When F6 K2 Ti1 (space group P-3m1, #164) (+1.5% [11-20]/[1-100] shear strain) is calculated with GGA-PBEsol (remark: doubtful), the mean electron effective mass is 9.18 electron masses.

We ran r²SCAN on Sb3B5As8 (space group Pm) and found that its density is 5.032 g/cm³, its mean distance to the nearest neighbour is 2.105 Å, its lattice constant a is 9.911 Å, its lattice constant b is 3.387 Å, its lattice constant c is 10.17 Å and its β of the conventional cell is 100.0 °.

We ran GGA-PBEsol on Cu1 Hg3 S4 (space group Pmm2, #25) ((010) biaxial strain, ε = +2%) and found that its lattice constant a is 4.057 Å, its lattice constant b is 7.910 Å, its lattice constant c is 5.807 Å, its density is 7.071 g/cm³, its mean distance to the nearest neighbour is 2.408 Å and its shortest distance from S to its first shell of neighbours is 2.267 Å.

When O9 Pb3 Sn1 Ti2 (space group Cm, #8) is calculated with HSE06, the calculated band gap is 3.63 eV.

We ran PET-OMAD-S (machine-learned potential) on Ge1 Sc2 Se2 Te2 (space group I-4m2, #119) (+2.25% [100] uniaxial strain, lateral dimensions fixed) and found that its energy relative to the unstrained cell is 5.143 meV/atom and its uniaxial stress, positive in tension is 2.720 GPa.

We ran GGA-PBEsol on Hf1 O8 Zr3 (space group Pmm2, #25) ((010) biaxial strain, ε = +3%) and found that its calculated smallest direct gap is 4.004 eV.

When NaWO3 (space group Pm-3m) is calculated with PW91 (remark: doubtful), the density of states within about 0.2 eV of the Fermi level is 0.205 states/eV per atom.

We ran PBEsol+D3(BJ) on In2BP2As (space group P3m1) and found that its calculated band gap is 0.00 eV.

When h-BN (space group P63/mmc) is calculated with r2SCAN+rVV10 (remark: doubtful), the hole mass (harmonic mean over directions) is 0.967 m_e.

In experiments on C2 Cs2 Pd1 (P-3m1), the volume is 29.02 Å³/atom (diffraction). We ran PET-OMAD-S+D3(BJ) (machine-learned potential) on C2 Cs2 Pd1 (space group P-3m1, #164) and found that its volume is 26.9 Å³ per atom.

We ran WC on Au2 Lu1 (space group I4/mmm, #139) (remark: doubtful) and found that its mean Fermi velocity is 7.236 10⁵ m/s.

When Hf2 O8 V1 Zr1 (space group Cmmm, #65) is calculated with vdW-DF, the net magnetic moment is 0.08 μB per atom.

When C3 Nb2 Ta1 (space group Immm, #71) (constrained to the TaNb2N3 lattice) is calculated with LDA, the density of states within about 0.2 eV of the Fermi level is 0.323 states/eV per atom.

We ran PBE+D3(BJ) on Al1 In1 O3 (space group R3m, #160) and found that its density is 5.242 g/cm³, its mean distance to the nearest neighbour is 1.992 Å, its lattice constant a is 3.155 Å, its lattice constant c is 20.92 Å and its mean distance from the In site to its 4 nearest neighbours is 2.034 Å.

When Ba1 O6 Sr1 Zr2 (space group P4/mmm, #123) (uniaxially strained by +1.5% along [100]) is calculated with GGA-PBEsol, the energy relative to the unstrained cell is 2.736 meV/atom and the uniaxial stress, positive in tension is 4.200 GPa.

When CsCl-type PdMg (space group Pm-3m) is calculated with GGA-PBEsol, the formation energy is -0.70 eV per atom.

We ran PBE+U on O8 Sr3 Tl1 V2 (space group Aem2, #39) and found that its lattice constant a is 12.93 Å, its lattice constant b is 7.737 Å and its lattice constant c is 7.833 Å.

We ran SevenNet-l3i5 (machine-learned potential) on In5 N8 Sc3 (space group P-42m, #111) and found that its shear modulus (Hill average) is 43.65 GPa, its Young's modulus (Hill average) is 117.4 GPa and its energy relative to the Cmm2 order is -4.811 meV/atom.

When Cu4 In3 Sn1 (space group Pmm2, #25) (uniaxially strained by -1% along [100]) is calculated with GGA-PBE, the longest distance from Sn to its first shell of neighbours is 2.821 Å and the mean transverse strain is 0.318 %.

We ran PBE+rVV10L on S1 Se3 Sn2 (space group P3m1, #156) (remark: doubtful: it includes the strain energy of another functional's geometry) and found that its formation energy is -0.37 eV per atom.

When Cd1 Hg1 Mg1 Te3 (space group P3m1, #156) is calculated with PET-OMAD-S (machine-learned potential), the formation energy is -0.44 eV per atom.

When HfAl3 (I4/mmm) is measured, the formation enthalpy is -148 kJ/mol (give or take 0.021, at 300 K, by direct drop calorimetry). When D023 HfAl3 is calculated with PET-OMat-S (machine-learned potential), the formation energy is -0.38 eV per atom.

We ran GGA-PBE on H2 Li1 Na1 S2 (space group Pccm, #49) and found that its calculated smallest direct gap is 3.372 eV.

When As2 Mg1 Si1 (space group R-3m, #166) is calculated with GGA-PBE, the lowest optical phonon at the zone centre (negative if imaginary) is 120.5 cm⁻¹.

When Sn2GeSiO8 (space group P2/m) (+4.5% biaxial strain in the (001) plane) is calculated with GGA-PBEsol, the longest distance from O to its first shell of neighbours is 2.296 Å and the strain normal to the (001) plane is -4.930 %.

When an atomically thin sheet of Cd4 S1 Se1 Te2 is calculated with rev-vdW-DF2, the mean distance to the nearest neighbour is 2.776 Å, the height between the outermost atoms is 9.456 Å, the lattice constant a is 4.034 Å, the lattice constant b is 4.040 Å and the mean distance from the Cd site to its first shell of neighbours is 2.832 Å.

We ran MACE-MPA-0 (machine-learned potential) on Gd1 O2 Y1 (space group R3m, #160) and found that its elastic constant C44 is 26.01 GPa, its Poisson's ratio (Hill average) is 0.339, its longitudinal speed of sound in a polycrystal is 4.529 km/s, its transverse speed of sound in a polycrystal is 2.235 km/s and its elastic Debye temperature is 278.8 K.

When ilmenite-type MgSnO3 is calculated with GGA-PBEsol, the mean electron effective mass is 0.29 electron masses.

When As2 Te3 (C2/m) is measured, the volume is 28.45 Å³/atom (diffraction). When As2 Te3 (space group C2/m, #12) is calculated with PBEsol+D3, the volume is 27.5 Å³ per atom.

When C1 N2 V1 W2 (space group Cm, #8) ((010) biaxial strain, ε = -1.5%) is calculated with GGA-PBE, the volume is 9.6 Å³ per atom.

When Ga4Al3N7 (space group R3m) is calculated with GGA-PBEsol, the mean electron effective mass is 0.22 electron masses.

When Fe2 Ni1 Pt1 (space group Pmm2, #25) is calculated with GGA-PBEsol, the volume is 12.1 Å³ per atom.